PBEsol predicts that Au2CuInSn4 (P2/m) (+1.5% uniaxial strain along [100]) has a V/N of 23.1 Å3/atom. PET-OMAD-S (machine-learned potential) gives CaTi2SnS6 (P4/mmm) a V/N of 20.5 Å3/atom. PBE predicts that cubic PbZrO3 (Pm-3m) has a V/N of 14.6 Å3/atom. In the lab, PbZrO3 (Pbam) shows a volume of 14.27 Å³/atom (100 K, diffraction). PBE gives Cu₃PSb (Pmm2) a V/N of 17.6 Å3/atom. r2SCAN gives PtCd3Se3Te (P4/mmm) a V/N of 22.7 Å3/atom. optB88-vdW gives ordered Ge₀.₅Si₀.₅O₂ (Cmmm) (under uniaxial strain of +3% in the [010] direction) a V/N of 9.1 Å3/atom. PBEsol gives Cr₃Fe₃GaBi intermetallic (Pm) (under uniaxial strain of -3% in the [100] direction) (remark: doubtful) a V/N of 13.1 Å3/atom. r2SCAN predicts that B1 ZrN (under uniaxial strain of -2.4% in the [110] direction) has a V/N of 11.9 Å3/atom. Experiment gives unstrained ZrN (Fm-3m) a volume of 11.99 Å³/atom (diffraction).